Computed values

With DFT-HSE06, we obtain for Cu2GaAlTe4 in I-42m, #121 a computed lowest direct bandgap of 1.17 eV, a computed band gap with SOC of 0.85 eV and a computed direct band gap with SOC of 0.94 eV. Experimentally, Cu2GaAlTe4 (alloy, I-42d) has a band gap of 1.65 eV (film, optical absorption) and a band gap of 1.45 eV (nanostructure).

With DFT-HSE06, we obtain for Sr4CrRuO8 in Cmmm a computed lowest direct bandgap of 1.95 eV.

Calculations on AuTaF6 in R-3, #148 with DFT-r2SCAN yield a computed lowest direct bandgap of 2.45 eV and a computed band gap with SOC of 1.80 eV.

With DFT-HSE06, we obtain for Ba2Sr5B4S13 in C2/c, #15 a computed lowest direct bandgap of 3.51 eV and a computed band gap with SOC of 3.49 eV.

With DFT-HSE06, we obtain for Sr2SnGeSe4 in P2/m, #10 a computed lowest direct bandgap of 1.56 eV, a computed band gap with SOC of 1.52 eV and a computed direct band gap with SOC of 1.52 eV.

Calculations on cubic RbClO4 with DFT-HSE06 yield a computed lowest direct bandgap of 7.24 eV and a computed band gap with SOC of 7.24 eV.

With r2SCAN+U, we obtain for Rb2NaUI6 in P21/c, #14 a computed lowest direct bandgap of 2.56 eV and a computed band gap with SOC of 2.25 eV.

Calculations on CeYSe3 in Cmcm with DFT-HSE06 yield a computed lowest direct bandgap of 1.71 eV.

Calculations on HfTiO4 in P1, #1 with GW (G0W0@r2SCAN) yield a computed lowest direct bandgap of 4.89 eV, a quasi-particle pole strength at the valence band top of 0.75, a quasiparticle residue at the bottom of the conduction band of 0.74, a computed band gap with SOC of 4.89 eV and a computed direct band gap with SOC of 4.89 eV. As measured, HfTiO4 (orthorhombic, Pbcn) has an optical gap of 3.42 eV (nanostructure, nanocrystalline sputtered film, allowed indirect transition, optical transmission).

With DFT-HSE06, we obtain for Na2TcBr6 in P21/c, #14 a computed lowest direct bandgap of 2.78 eV.

With DFT-HSE06, we obtain for Na3MoF7 in Cm, #8 a computed lowest direct bandgap of 3.86 eV.

With DFT-HSE06, we obtain for C18H28CoN14O2S2 in P-1 a computed lowest direct bandgap of 3.93 eV.